Calculated properties

rSCAN predicts that carobbiite (FK) (at 15 GPa) has a calculated energy band gap of 8.31 eV. Experiment gives FK (NaCl structure, Fm-3m) at ambient pressure a band gap of 11.0 eV (approximate value).

HSE06@PBE predicts that zinc-blende BeS (space group F-43m) has a calculated energy band gap of 4.07 eV. When it is measured, the band gap is 5.5 eV.

GFN1-xTB (tight binding) predicts that wurtzite CGe (space group P6$_{3}$mc, #186) (biaxially strained by -1% in the (0001) plane) has a calculated energy band gap of 3.08 eV.

AM05 predicts that hexagonal Ag$_{2}$AuSn (space group P$\bar{6}$m2, #187) has a calculated energy band gap of 0.00 eV.

HSE06@PBE gives rock-salt BaO (space group Fm$\bar{3}$m, #225) (at 6 GPa) a calculated energy band gap of 3.05 eV. Experiment gives BaO (rocksalt, Fm-3m) at ambient pressure a band gap of 4.0 eV.

PBE gives trigonal Al$_{3}$Pt$_{2}$ (space group P$\bar{3}$m1, #164) (ε_[0001] = +0.5%, uniaxial) a calculated energy band gap of 0.00 eV.

PBE gives tetragonal Al$_{2}$NiRh (space group P4/mmm, #123) a calculated energy band gap of 0.00 eV.

PBE0 predicts that cubic BN (space group F$\bar{4}$3m, #216) (biaxially strained by -0.5% in the (001) plane) has a calculated energy band gap of 6.58 eV. Experiment gives unstrained BN (cubic, F-43m) a band gap of 6.2 eV (indirect).

HSE06 gives hexagonal AuO$_{2}$Sc (space group P6$_{3}$/mmc, #194) (at the lattice parameters of ScAgO$_{2}$) a calculated energy band gap of 2.94 eV.

revPBE gives rhombohedral B$_{6}$P (space group R$\bar{3}$m, #166) a calculated energy band gap of 2.49 eV. When B6P (R-3m) is measured, the band gap is 3.35 eV.

PBEsol predicts that zinc-blende BP (space group F$\bar{4}$3m, #216) (ε_[110] = -0.5%, uniaxial) has a calculated energy band gap of 1.05 eV. When unstrained BP (adamantine, F-43m) is measured, the band gap is 2.0 eV (300 K).

WC predicts that delafossite CuInO2 (space group R-3m) has a calculated energy band gap of 0.28 eV.